According to PET-MAD-S 1.6 (machine-learned potential), marcasite-type RuAs2 (+1% isotropic strain within the (001) plane) (remark: without LO-TO splitting) has a highest optical phonon frequency at Γ of 299 cm-1. When unstrained ZnSe (zinc blende, F-43m) is measured, the highest zone-centre phonon is 205 cm⁻¹ (powder, 300 K, Raman scattering). According to GGA-PBE, zinc-blende ZnSe ((111) in-plane biaxial strain of +2%, no out-of-plane cell relaxation) (remark: without LO-TO splitting) has a highest optical phonon frequency at Γ of 185 cm-1. At the GGA-PBEsol level, rock-salt SrTe in Fm-3m (-0.8% biaxial strain in the (001) plane) (remark: without LO-TO splitting) shows a highest optical phonon frequency at Γ of 126 cm-1. According to GGA-PBEsol, N1 Ta1 V1 in P4/nmm, #129 (remark: without LO-TO splitting) has a highest optical phonon frequency at Γ of 569 cm-1. According to GGA-PBEsol, As1 C1 Ti2 in R-3m, #166 (remark: without LO-TO splitting) has a highest optical phonon frequency at Γ of 597 cm-1. According to r²SCAN, B1 Ni2 Ti1 in Fm-3m, #225 (remark: without LO-TO splitting) has a highest optical phonon frequency at Γ of 318 cm-1. According to PET-OMAD-S (machine-learned potential), ScGaN2 in R-3m (remark: without LO-TO splitting) has a highest optical phonon frequency at Γ of 627 cm-1. According to GGA-PBEsol, Al1 In2 N3 in I-4m2, #119 (remark: without LO-TO splitting) has a highest optical phonon frequency at Γ of 645 cm-1. In the lab, ZrC (Fm-3m) at ambient pressure shows a zone-centre TO phonon of 13 THz (zone-centre optical mode, TO and LO not distinguished). According to GGA-PBEsol, B1 ZrC (at 4 gigapascals) (remark: without LO-TO splitting) has a highest optical phonon frequency at Γ of 456 cm-1. According to PET-OMAD-S (machine-learned potential), A15 V3Sn in Pm-3n, #223 (remark: without LO-TO splitting) has a highest optical phonon frequency at Γ of 259 cm-1. According to LDA, Al1 Nb1 Rh2 in P4/mmm, #123 (remark: without LO-TO splitting) has a highest optical phonon frequency at Γ of 343 cm-1. At the GGA-PBEsol level, ilmenite-type MgSnO3 in R-3, #148 (remark: without LO-TO splitting) shows a highest optical phonon frequency at Γ of 615 cm-1. According to GGA-PBEsol, B2 MgHg (remark: without LO-TO splitting) has a highest optical phonon frequency at Γ of 165 cm-1. According to GGA-PBEsol, TiRhAl2 in P4/mmm (remark: without LO-TO splitting) has a highest optical phonon frequency at Γ of 388 cm-1. According to GGA-PBEsol, Ca1 P2 Zn2 in P-3m1, #164 (remark: without LO-TO splitting) has a highest optical phonon frequency at Γ of 298 cm-1. According to GGA-PBEsol, Al1 N3 Sc1 Y1 in P3m1, #156 (remark: without LO-TO splitting) has a highest optical phonon frequency at Γ of 660 cm-1. Measurements on Li1 N1 O3 (R-3c) find a highest zone-centre phonon of 1385 cm⁻¹ (single crystal, polarized Raman spectroscopy). According to GGA-PBEsol, Li1 N1 O3 in R-3c, #167 (remark: without LO-TO splitting) has a highest optical phonon frequency at Γ of 1410 cm-1. At the r²SCAN level, Hf1 Ir3 in Pm-3m, #221 (+1.2% isotropic strain within the (001) plane) (remark: without LO-TO splitting) shows a highest optical phonon frequency at Γ of 171 cm-1. At the GGA-PBEsol level, CdHgS2 in R3m (remark: without LO-TO splitting) shows a highest optical phonon frequency at Γ of 290 cm-1. According to GGA-PBEsol, Al2 Ta1 in I4/mmm, #139 (remark: without LO-TO splitting) has a highest optical phonon frequency at Γ of 303 cm-1. In the lab, Mg2SiO4 (Fd-3m) shows a highest zone-centre phonon of 834 cm⁻¹ (Raman). At the GGA-PBEsol level, ringwoodite (Mg2SiO4) (remark: without LO-TO splitting) shows a highest optical phonon frequency at Γ of 810 cm-1. According to PET-OMAD-S (machine-learned potential), Al1 As1 Ga2 P2 in I-4m2, #119 (remark: without LO-TO splitting) has a highest optical phonon frequency at Γ of 427 cm-1. At the GGA-PBEsol level, RuCuTi2 in P4/mmm (remark: without LO-TO splitting) shows a highest optical phonon frequency at Γ of 318 cm-1. According to LDA, Al2 Ni1 Rh1 in P4/mmm, #123 (remark: without LO-TO splitting) has a highest optical phonon frequency at Γ of 421 cm-1.